Computed values

Calculations on Mg2HgSe3 (Cc) with Boltzmann equation in r²SCAN+rVV10 yield a κ_ph anisotropy ratio (max/min, 300 K, r2SCAN-BTE) of 1.30, a lattice thermal conductivity along the least conductive direction at 300 K (BTE, r2SCAN) of 0.99 W/m·K, a mean fractional phonon linewidth at T = 300 K from r²SCAN Boltzmann transport calculations of 3.04 % and a lattice thermal conductivity (κ_xx + κ_yy + κ_zz)/3 at 300 K (r2SCAN, BTE) of 1.13 W/m·K. Calculations on Fe2Ni3 (C2/m) with r2SCAN yield a fraction of the positive contribution to thermal expansion canceled by modes with negative Grüneisen parameters at 300 K (r2SCAN) of 0.00 % and a direction-averaged CLTE at 300 K (full QHA with r2SCAN) of 12.6 ppm/°C. Calculations on MgGeO3 (Pbca) with LDA yield a mean atomic volume of 10.9 Å³/atom. Experimentally, MgGeO3 (C2/c) has a volume of 10.88 Å³/atom (293 K, diffraction). With r2SCAN, we obtain for Li3Nb3TeO12 (R3) a calculated energy gap of 3.43 eV. Calculations on tetragonal strontium disilicide with r²SCAN, Reuss's bound at 300 K yield a bulk modulus (Reuss bound) at 300 K calculated with r²SCAN of 51.9 GPa. Experimentally, SrSi2 (SrSi2 type, P4332) has a bulk modulus of 50.3 GPa. Calculations on Mn2Co (I4/mmm) with r2SCAN yield a shear modulus of 94 GPa and an E of 225 GPa. With strained cells' stresses (r²SCAN), we obtain for monoclinic Cd3O2S (Cc) a P-wave modulus M as provided to AMSET of 109 GPa. Calculations on the (310) surface of Sc5SiSe4 (I4/m) with r2SCAN yield a specific surface energy of 0.63 J m⁻². With HSE06+D3, we obtain for orthorhombic tin(II) sulfide (SnS) (Pnma) a heat of formation of -0.54 eV/atom. In experiments on it, the formation enthalpy is -100 kJ/mol, or -0.5182 eV/atom (298 K). With r2SCAN, we obtain for tetragonal zirconium oxide a r2SCAN phonon thermal conductivity in the a direction at 300 K from Boltzmann transport theory of 6.08 W/m·K, a b-axis lattice thermal conductivity at 300 K from the Boltzmann transport equation with r2SCAN of 6.08 W/m·K, a κ_L along c at 300 K (r2SCAN-BTE) of 4.41 W/m·K, a phonon mean free path at 50% cumulative lattice thermal conductivity at 300 K (BTE, r2SCAN) of 3.0 nm, a direction-averaged phonon thermal conductivity of the isotopically pure crystal at 300 K from the Boltzmann transport equation with r2SCAN of 5.55 W/m·K and a four-phonon (4ph) share of scattering among the phonons responsible for heat transport at 300 K from the Peierls–Boltzmann equation in r2SCAN of 11.8 %. In experiments on it, the thermal conductivity is 2.5 W/(m K) (tetragonal, ceramic, 293 K, Y2O3-stabilised (Y-TZP)). With r²SCAN with the coupling to phonons, we obtain for RbAg2In9 (I41/amd) a r2SCAN Sommerfeld coefficient of 27.67 mJ/(mol K²). With r2SCAN, we obtain for cubic PdLi2Ge (F-43m) (wavelength: 633, thickness: 10) a yellowness (b*) of 34, a chroma in the L*a*b* color space of 35, an α_sol (flat surface) of 19 %, a luminous transmittance in daylight (10 nm film) of 70 %, a hyperbolic bandwidth of 0.00 eV and a reflectivity difference ΔR between polarisations at λ = 633 nm of 0 points.